HSE gives NiO6SeSr2 (space group I4/m) (remark: not the ground state) a largest spin moment on one atom of 1.745 μB.
HSE predicts that MnGeO3 (space group C2/c) (spins ferromagnetic) has a largest spin moment on one atom of 4.599 μB. In experiments on MnGeO3 (C2/c), the ordered moment is 4.29 μB (for Mn, 4 K, neutron powder diffraction).
r²SCAN predicts that Li4CoSn2S7 (space group C2) has a largest spin moment on one atom of 2.418 μB.
HSE gives FeNi2O6Rh (space group R3) (ordered R3 structure with 75% unlike-atom pairs) (remark: doubtful: the run may have ended in a false, metastable or unconverged electronic or spin state) a largest spin moment on one atom of 3.995 μB.
PBEsol+SOC gives Ba3IrO6 (space group C2/m) (-1.2% biaxial strain in the (010) plane) a largest spin moment on one atom of 1.193 μB and a largest orbital moment on one atom, in size of 0.113 μB.
r2SCAN+D3(BJ) gives BrErSe (space group Pmmn) (remark: not the ground state) a largest spin moment on one atom of 2.947 μB.
HSE gives lead iron tantalate (space group P4/mmm) (ε_biax = -3.6% in the (110) plane, all other strains zero) (remark: not the ground state) a largest spin moment on one atom of 4.248 μB. As measured, unstrained Pb2FeTaO6 (alloy, R3m) has an ordered moment of 3.08 μB (for Fe, 10 K, neutron powder diffraction).
LDA predicts that AgCr4HgSe8 (space group F-43m) (tetrahedral magnetic structure) has a largest spin moment on one atom of 2.667 μB and an energy relative to the parallel start of 81.17 meV per Cr atom.